Measurements on unstrained Mn0.5Cr0.5O2 (alloy, orthorhombically distorted rutile, CaCl2 type, Pnnm) find a saturation moment per atom of 0.107 μB. With DFT (PBE), we obtain for MnCrO4 (Cmmm) (+0.8% strain applied along the [001] axis) a magnetic moment of 0.16 Bohr magnetons per atom.
In experiments on PtCo (P4/mmm), the net moment is 1.2 μB/atom. Calculations on fct PtCo with LAK yield a magnetic moment of 1.23 Bohr magnetons per atom.